Computed values

HgInNaEu in P4/nmm, tetragonal; PET-OMat-S (machine-learned potential); volume per atom: 28.2 Å3/atom
fluorite-type CoSi2 in Fm-3m, cubic; vdW-DF2; volume per atom: 13.8 Å3/atom; vs expt.: volume 12.87 Å³/atom (diffraction)